Pb2TeSe [Pmma] was studied in DFT-PBEsol, where its volume equals 31.4 Å^3/atom.

Within DFT-r2SCAN, monoclinic Sc₄CN [C2/m] is found to have a volume of 16.7 Å^3/atom.

Within DFT-PBEsol, tetragonal LiBiF₄ [I4₁/a] is found to have a volume of 13.0 Å^3/atom. In experiments on it, the volume is 13.25 Å³/atom (diffraction).

monoclinic InAl₂Ga₂P₃As₂ [Cm] was studied in DFT-PBEsol, where its volume equals 22.2 Å^3/atom.